Cu3Pt2 (space group P-3m1, No. 164)
functional: DFT (PBEsol)
ΔHf: 0.2 eV atom⁻¹

half-Heusler LuNiSb (space group F-43m)
functional: DFT (PBEsol)
bulk modulus K: 107 GPa

AlInAsSb (space group P3m1, No. 156)
functional: r2SCAN meta-GGA
computed minimum direct band gap: 0.362 eV

half-Heusler hafnium nickel tin
functional: PW91
lowest Γ-point phonon frequency excluding acoustic modes (imaginary reported as negative): 164.7 cm-1

Mg2Si (space group Fm-3m), -1.2% uniaxial strain along [111]
functional: r2SCAN meta-GGA
computed minimum direct band gap: 2.434 eV
measured: unstrained Mg2Si (antifluorite, Fm-3m): smallest direct gap = 2.27 eV (E0 transition at k = 0, tentative assignment, electroreflectance)

beta-HgS (space group F-43m), at 2 GPa
functional: DFT (PBEsol)
aggregate compressional wave velocity VP: 3.372 km/s
vt (polycrystal): 1.345 km/s
Debye temperature from elastic wave velocities: 155.6 K
measured: HgS (cinnabar, P3121) at ambient pressure: longitudinal speed of sound = 2.4 km/s, transverse speed of sound = 1.27 km/s; HgS (phase not stated) at ambient pressure: Debye temperature = 152 K (calorimetric, extrapolated to 0 K)

rocksalt barium telluride (space group Fm-3m, No. 225), +1.5% uniaxial strain along [110]
functional: rSCAN
atomic volume: 45 Å³/atom
measured: unstrained BaTe (Fm-3m): volume = 42.62 Å³/atom (diffraction)

cubic boron phosphide, +1.5% uniaxial strain along [111]
functional: DFT (PBEsol)
cell parameter a: 4.537 Å
density: 2.973 g/cc
mean distance to the closest neighbouring atom: 1.960 Å
shortest P–X distance (X in the first shell): 1.960 Å
longest P–neighbour distance in the first coordination sphere: 1.978 Å
strain averaged over the two transverse directions: -0.132 %
measured: unstrained BP (F-43m): density = 2.9 g/cm³; unstrained BP (sphalerite, F-43m): a = 4.538 Å (298 K, low-temperature form)

L12 Co3Ta
functional: DFT (PBEsol)
remark: without LO-TO splitting
maximum zone-center phonon frequency (no LO-TO splitting): 265 cm-1

1T-tin disulfide, +1% biaxial strain in the (0001) plane
functional: r²SCAN0
computed minimum direct band gap: 3.265 eV
measured: unstrained SnS2 (CdI2 type (C6), P-3m1): smallest direct gap = 2.88 eV (direct transition, optical absorption)

CoTa2 (space group I4/mcm, No. 140)
functional: DFT (PBEsol)
electronic DOS in a window of about ±0.2 eV centered on the Fermi energy: 0.831 states/eV per atom
directionally averaged bare plasma frequency: 3.735 eV
bare in-plane plasma frequency ωp,ab: 3.772 eV
intraband plasma energy for polarisation parallel to the c axis: 3.659 eV
orientation-averaged ρλ product: 12.44 10⁻¹⁶ Ω m²
ρ0λ within the basal plane: 12.39 10⁻¹⁶ Ω m²

rocksalt lanthanum phosphide (space group Fm-3m, No. 225), -1.5% uniaxial strain along [001]
functional: DFT (PBE)
electronic DOS in a window of about ±0.2 eV centered on the Fermi energy: 0.106 states/eV per atom